With HSE06 hybrid DFT, we obtain for Sr<sub>3</sub>BAsO<sub>3</sub> in #194 (on the lattice of Ca3BAsO3) a computed electronic band gap of 3.1 eV. With DFT (PBEsol), we obtain for KBaSb in #216 an electron effective mass of 0.23 m_0. Calculations on Mg4AlSn in P4/mmm with PET-MAD-S 1.6 (machine-learned potential) yield a C44 of 31.13 GPa, a Hill-averaged Poisson ratio of 0.244, a longitudinal acoustic velocity (polycrystalline average) of 5.366 km/s, a S-wave velocity of the polycrystalline material of 3.124 km/s and a Debye temperature (elastic) of 352.5 K. Calculations on Au<sub>2</sub>AgZn in #123 with DFT (PBEsol) yield a compression modulus of 144 GPa. Calculations on In<sub>4</sub>GaAs<sub>5</sub> in #44 with PET-OMAD-S (machine-learned potential) yield a wavenumber of the lowest-lying optical phonon at the Brillouin zone centre (negative if imaginary) of 42.93 cm-1. With PET-OMAD-S (machine-learned potential), we obtain for barium trisulfide in #63 (remark: without LO-TO splitting) a top zone-centre optical mode of 481 cm-1. With DFT-LDA, we obtain for ditantalum carbide in #227 a N(E) within ~0.4 eV of E<sub>F</sub> of 0.669 states/eV per atom. With DFT (PBEsol), we obtain for LiZrPtIn in F-43m a directionally averaged hole effective mass (harmonic mean) of 0.742 m_0, a G<sub>H</sub> of 69.91 GPa, an isotropic Young's modulus in the Voigt–Reuss–Hill (VRH) scheme of 178.7 GPa, a C11 of 189.0 GPa and a C12 of 106.5 GPa. With r2SCAN meta-GGA, we obtain for MgTiTeO<sub>6</sub> in #149 a ΔH<sub>f</sub> of -2.3 eV/atom. With r2SCAN meta-GGA, we obtain for ScIn<sub>2</sub>AlN<sub>4</sub> in #65 an atomic volume of 11 Å^3/atom. Calculations on AgCdBi in #12 with r2SCAN meta-GGA yield an atomic volume of 25 Å^3/atom. With DFT (PBEsol), we obtain for Cd<sub>3</sub>In<sub>2</sub>GaP<sub>3</sub>Se<sub>3</sub> in #8 (at 3 GPa) an atomic volume of 24 Å^3/atom. Calculations on NaSrAlH<sub>6</sub> in #216 with r2SCAN meta-GGA (remark: without LO-TO splitting) yield a top zone-centre optical mode of 1585 cm-1. With rVV10, we obtain for WSiO<sub>4</sub> in #109 (remark: doubtful: it includes the strain energy of another functional's geometry) a ΔH<sub>f</sub> of -2.2 eV/atom. With PBEsol+SOC, we obtain for L12 CrNi<sub>3</sub> a magnetic moment of 0.5 μB per atom. Calculations on NbSi<sub>4</sub>C<sub>5</sub> in #119 with DFT (PBEsol) yield an atomic volume of 11 Å^3/atom. Calculations on cobalt arsenide sulfide in #31 (+2.4% shear strain between [010] and [001]) with HSE06 hybrid DFT yield a computed E<sub>g</sub>^dir of 1.748 eV. Calculations on InAsO<sub>2</sub> in #166 with r2SCAN meta-GGA yield a wavenumber of the lowest-lying optical phonon at the Brillouin zone centre (negative if imaginary) of -148.8 cm-1. With MS-B86bl, we obtain for Mg<sub>2</sub>Zn<sub>3</sub>STe<sub>4</sub> in #160 a computed E<sub>g</sub>^dir of 1.553 eV. With r2SCAN+D3(BJ), we obtain for AlBr<sub>2</sub> in #12 (on the lattice of GaBr2) a wavenumber of the lowest-lying optical phonon at the Brillouin zone centre (negative if imaginary) of 30.62 cm-1. Calculations on BaAuSi3 in I4mm with HSE06 hybrid DFT yield a computed electronic band gap of 0.0 eV. With HSE06 hybrid DFT, we obtain for Ti2ZrNi in P4/mmm an atomic volume of 17 Å^3/atom. In experiments on BaSi2 (Pnma), the smallest direct gap is 1.39 eV (film, 500 nm, 295 K, direct absorption edge from photocurrent spectrum). With HSE06 hybrid DFT, we obtain for cubic barium silicide (-1% biaxial strain in the (111) plane) a computed E<sub>g</sub>^dir of 0.360 eV, an E(ε) − E(0) of 2.244 meV/atom and an average in-plane normal stress (+ tensile, − compressive) of -1.451 GPa. With DFT (PBEsol), we obtain for Tl2SrPbBr6 in R3 an ε<sub>s</sub> of 11. With DFT (PBEsol), we obtain for Ca<sub>2</sub>Au<sub>3</sub>Si in #25 (remark: without LO-TO splitting) a top zone-centre optical mode of 332 cm-1. Calculations on Rh in I4/mmm with WC yield a N(E) within ~0.2 eV of E<sub>F</sub> of 1.502 states/eV per atom and a Fermi velocity averaged over the Fermi surface of 5.220 10⁵ m/s. With r2SCAN+SOC, we obtain for AuPd in #156 a N(E) within ~0.2 eV of E<sub>F</sub> of 0.917 states/eV per atom and a Fermi velocity averaged over the Fermi surface of 3.548 10⁵ m/s. With HSE06 hybrid DFT, we obtain for Ca<sub>2</sub>RhNiZn in #44 an atomic volume of 20 Å^3/atom. Calculations on Na<sub>2</sub>SiN<sub>2</sub> in #12 (on the lattice of Na2CN2) with DFT (PBEsol) yield a wavenumber of the lowest-lying optical phonon at the Brillouin zone centre (negative if imaginary) of -44.66 cm-1, a direction-averaged optical dielectric constant of 4.971 and a zero-frequency electronic refractive index (directional average) of 2.229. With DFT (PBEsol), we obtain for RbMoSO6 in P312 (remark: doubtful) a compression modulus of 67 GPa. Experimentally, unstrained GeO2 (rutile, P42/mnm) has a band gap of 4.6 eV (single crystal, spectroscopic ellipsometry). Calculations on rutile GeO2 in P42/mnm (+0.8% uniaxial strain along [001]) with DFT-LDA yield a computed E<sub>g</sub>^dir of 1.185 eV. Calculations on YLiSe<sub>2</sub> in #164 with PET-OMat-S+D3(BJ) (machine-learned potential) yield a C44 of 23.36 GPa, a Hill-averaged Poisson ratio of 0.226, a longitudinal acoustic velocity (polycrystalline average) of 4.192 km/s, a S-wave velocity of the polycrystalline material of 2.496 km/s and a Debye temperature (elastic) of 293.0 K.